Simulation summary

Calculations on YKO2 (P63/mmc) with DFT-PBEsol yield an atomic volume of 16 Å3/atom. Calculations on Ba2Ir2CuRhB4 (C222) with DFT-r2SCAN yield an atomic volume of 17 Å3/atom. With r²SCAN+rVV10, we obtain for PtSnS4 (P-3m1) (under 2 GPa pressure) an atomic volume of 20 Å3/atom. Calculations on Cd3HgS2Te2 (P3m1) with B1WC yield an atomic volume of 29 Å3/atom. With DFT-HSE06, we obtain for Ba3O2Se (P-3m1) an atomic volume of 25 Å3/atom. Calculations on ordered Sr2LaAl0.5In0.5O (I4/mmm) with DFT-PBEsol yield an atomic volume of 26 Å3/atom. Calculations on VOCl (C2/m) with r²SCAN+D3(BJ) yield an atomic volume of 16 Å3/atom. In experiments on VOCl (Pmmn), the volume is 16.44 Å³/atom (diffraction). Calculations on InSc2YN4 (Cmmm) with revTPSS yield an atomic volume of 13 Å3/atom.